We ran r2SCAN meta-GGA on RbNaSiO3 (Pc) and found that its V/N is 15.1 A^3/atom.
We ran r2SCAN+rVV10 on tetragonal B₂CPrPt₂ (I4/mmm, tetragonal) and found that its V/N is 13.2 A^3/atom.
We ran r2SCAN meta-GGA on Mg2Cd (Cmcm) and found that its V/N is 21.3 A^3/atom.
We ran r2SCAN meta-GGA on orthorhombic B₂O₆RbSb (Pmn2₁, orthorhombic) and found that its V/N is 13.3 A^3/atom. When B2O6RbSb (Cc) is measured, the volume is 12.67 Å³/atom (293 K, diffraction).